First-principles data

With PBE, we obtain for cubic strontium hafnate in Pm3̄m (at 8 GPa) a unit-cell edge length a of 4.078 Å, a density of 7.693 g cm⁻³, a mean distance to the closest neighbouring atom of 2.208 Å, a d_min(Hf–first shell) of 2.039 Å, a longest Hf bond length in the first coordination shell of 2.039 Å and a ΔV/V_0 of -4.354 %. In the lab, SrHfO3 (E2_1 (perovskite type), Pm-3m) at ambient pressure shows a = 4.08 Å (listed as cubic, diffraction). In the lab, SrHfO3 (perovskite) at ambient pressure shows a density of 7.74 g/cm³ (from unit-cell volume).
With PBE, we obtain for Hf₃Ti₂N₅ in R3̄m (+2% strain applied along the [0001] axis) a unit-cell edge length a of 3.124 Å, a unit-cell parameter c of 38.97 Å, a density of 10.61 g cm⁻³, a mean distance to the closest neighbouring atom of 2.212 Å, a d_min(Ti–first shell) of 2.157 Å and a longest Ti bond length in the first coordination shell of 2.209 Å.
Calculations on In₆GaAlN₈ in Pm (biaxial ε_∥ = -0.5%, (001) plane) with PBE yield a unit-cell edge length a of 5.994 Å, a lattice parameter b of 3.460 Å, a unit-cell parameter c of 11.38 Å, a density of 6.318 g cm⁻³, a mean distance to the closest neighbouring atom of 2.074 Å and a d_min(Al–first shell) of 1.885 Å.
With PBEsol, we obtain for In2NSb in Cm (-2.4% uniaxial strain along [100]) a unit-cell edge length a of 12.88 Å, a lattice parameter b of 3.944 Å, a unit-cell parameter c of 7.328 Å, a density of 6.612 g cm⁻³, a mean distance to the closest neighbouring atom of 2.323 Å and a d_min(N–first shell) of 2.149 Å.
Calculations on LiMoPO5 in Pnma (+0.5% biaxial strain in the (100) plane) with LDA yield a unit-cell edge length a of 7.275 Å, a lattice parameter b of 6.538 Å, a unit-cell parameter c of 7.294 Å, a density of 4.095 g cm⁻³, a mean distance to the closest neighbouring atom of 1.682 Å and a d_min(Mo–first shell) of 1.883 Å.
Calculations on VNiCu in Imm2 with PBEsol yield a unit-cell edge length a of 2.503 Å, a lattice parameter b of 3.625 Å, a unit-cell parameter c of 7.519 Å, a density of 8.429 g cm⁻³, a mean distance to the closest neighbouring atom of 2.484 Å and a d_min(Ni–first shell) of 2.503 Å.
Calculations on AgSb₂ in P2₁/c with PBEsol yield a unit-cell edge length a of 6.850 Å, a lattice parameter b of 5.915 Å, a unit-cell parameter c of 9.203 Å, a density of 6.771 g cm⁻³, a mean distance to the closest neighbouring atom of 2.723 Å and a ∠(a, c) of the conventional cell of 112.4 °.
With PBE, we obtain for germanium carbide in Pm (-0.5% strain applied along the [100] axis) a unit-cell edge length a of 4.991 Å, a lattice parameter b of 2.816 Å, a unit-cell parameter c of 7.514 Å, a density of 5.584 g cm⁻³, a mean distance to the closest neighbouring atom of 1.827 Å and a d_min(Ge–first shell) of 2.023 Å.
Calculations on NaBiSn₂O₆ in C2/m with PBE yield a unit-cell edge length a of 11.27 Å, a lattice parameter b of 5.725 Å, a unit-cell parameter c of 5.734 Å, a density of 5.490 g cm⁻³, a mean distance to the closest neighbouring atom of 2.075 Å and a ∠(a, c) of the conventional cell of 112.5 °.
Calculations on Pt₄GeSi₃ in Pm with PBE yield a unit-cell edge length a of 5.710 Å, a lattice parameter b of 3.659 Å, a unit-cell parameter c of 6.032 Å, a density of 12.35 g cm⁻³, a mean distance to the closest neighbouring atom of 2.446 Å and a ∠(a, c) of the conventional cell of 90.20 °.
With PBE, we obtain for Ca2CuB2O6 in R-3m (at 12 GPa) a unit-cell edge length a of 4.973 Å, a unit-cell parameter c of 15.36 Å, a density of 3.958 g cm⁻³, a mean distance to the closest neighbouring atom of 1.627 Å and a mean distance d_avg of the 16 nearest atoms from the Ca site of 2.761 Å.
With r²SCAN, we obtain for Sn₅SiC₆ in P31m a unit-cell edge length a of 6.030 Å, a unit-cell parameter c of 5.699 Å, a density of 6.418 g cm⁻³ and a mean distance to the closest neighbouring atom of 2.053 Å.
With r²SCAN, we obtain for SiC in Pmma a unit-cell edge length a of 2.597 Å, a lattice parameter b of 3.418 Å, a unit-cell parameter c of 4.794 Å, a density of 3.130 g cm⁻³, a mean distance to the closest neighbouring atom of 1.760 Å and a minimum pair distance r_min around Si sites of 1.954 Å. In the lab, SiC (α (hexagonal), P63mc) shows a density of 3.21 g/cm³.
Calculations on rutile titanium dioxide (biaxial ε_∥ = +0.75%, (001) plane) with PBE yield a unit-cell edge length a of 4.681 Å, a unit-cell parameter c of 2.954 Å, a density of 4.096 g cm⁻³, a mean distance to the closest neighbouring atom of 1.960 Å, a d_min(O–first shell) of 1.960 Å and a longest O bond length in the first coordination shell of 2.023 Å. In the lab, unstrained TiO2 (P42/mnm) shows a = 4.594, c = 2.959 Å (diffraction). In the lab, unstrained TiO2 (rutile, P42/mnm) shows a density of 4.24 g/cm³ (specific gravity of mineral).
With PBEsol, we obtain for K₃ZnH₅ in I4/mcm (biaxial ε_∥ = +0.75%, (001) plane) a unit-cell edge length a of 7.403 Å, a unit-cell parameter c of 10.94 Å, a density of 2.080 g cm⁻³, a mean distance to the closest neighbouring atom of 2.118 Å, a d_min(H–first shell) of 1.644 Å and a longest H bond length in the first coordination shell of 2.735 Å. In experiments on unstrained K3ZnH5 (I4/mcm), a = 7.582, c = 11.167 Å (diffraction).
With rev-vdW-DF2, we obtain for AlBN₂ in Pmm2 a unit-cell edge length a of 2.768 Å, a lattice parameter b of 6.260 Å, a unit-cell parameter c of 5.022 Å, a density of 2.511 g cm⁻³ and a mean distance to the closest neighbouring atom of 1.541 Å.
With PBE, we obtain for Pt₂RuCoSi₄ in Pm (at 12 GPa) a unit-cell edge length a of 5.417 Å, a lattice parameter b of 3.207 Å, a unit-cell parameter c of 6.109 Å, a density of 10.37 g cm⁻³, a mean distance to the closest neighbouring atom of 2.348 Å and a mean distance d_avg of the 10 nearest atoms from the Co site of 2.556 Å.
With PBEsol, we obtain for CdHgSSe in R3m (biaxial ε_∥ = -1%, (0001) plane) a unit-cell edge length a of 4.195 Å, a unit-cell parameter c of 20.91 Å, a density of 6.629 g cm⁻³, a mean distance to the closest neighbouring atom of 2.553 Å, a d_min(S–first shell) of 2.521 Å and a longest S bond length in the first coordination shell of 2.559 Å.
With PBEsol, we obtain for L12 Fe3Pd in Pm-3m a unit-cell edge length a of 3.672 Å, a density of 9.185 g cm⁻³ and a mean distance to the closest neighbouring atom of 2.597 Å. In experiments on it, a = 3.818 Å (diffraction).
Calculations on Fe₂NiB₃ in Cmcm (biaxial ε_∥ = -1.5%, (001) plane) with PBE yield a unit-cell edge length a of 2.823 Å, a lattice parameter b of 7.201 Å, a unit-cell parameter c of 9.237 Å, a density of 7.176 g cm⁻³, a mean distance to the closest neighbouring atom of 1.953 Å and a d_min(B–first shell) of 1.813 Å.
With PBE, we obtain for CrNiAs in P6̄2m (biaxial ε_∥ = -2.4%, (0001) plane) a unit-cell edge length a of 6.066 Å, a unit-cell parameter c of 3.708 Å, a density of 7.825 g cm⁻³, a mean distance to the closest neighbouring atom of 2.382 Å, a d_min(Cr–first shell) of 2.489 Å and a longest Cr bond length in the first coordination shell of 2.857 Å. Experimentally, unstrained CrNiAs (P-62m) has a = 6.113, c = 3.659 Å (298 K, powder X-ray diffraction).
Calculations on Cd₅S₂SeTe₂ in R3m (biaxial ε_∥ = +1%, (0001) plane) with PBEsol yield a unit-cell edge length a of 4.387 Å, a unit-cell parameter c of 52.89 Å, a density of 5.427 g cm⁻³, a mean distance to the closest neighbouring atom of 2.629 Å, a d_min(Cd–first shell) of 2.533 Å and a longest Cd bond length in the first coordination shell of 2.813 Å.
With r²SCAN, we obtain for Y₃Pd₄ in R3̄ (+3% strain applied along the [0001] axis) a unit-cell edge length a of 13.07 Å, a unit-cell parameter c of 5.905 Å, a density of 7.895 g cm⁻³, a mean distance to the closest neighbouring atom of 2.852 Å, a d_min(Y–first shell) of 2.841 Å and a longest Y bond length in the first coordination shell of 3.467 Å.
Calculations on RuS2 in Pnnm with PBEsol yield a unit-cell edge length a of 4.511 Å, a lattice parameter b of 5.605 Å, a unit-cell parameter c of 3.562 Å, a density of 6.091 g cm⁻³ and a mean distance to the closest neighbouring atom of 2.267 Å. As measured, RuS2 (laurite, Pa-3) has a density of 6.26 g/cm³ (298 K, X-ray cell volume).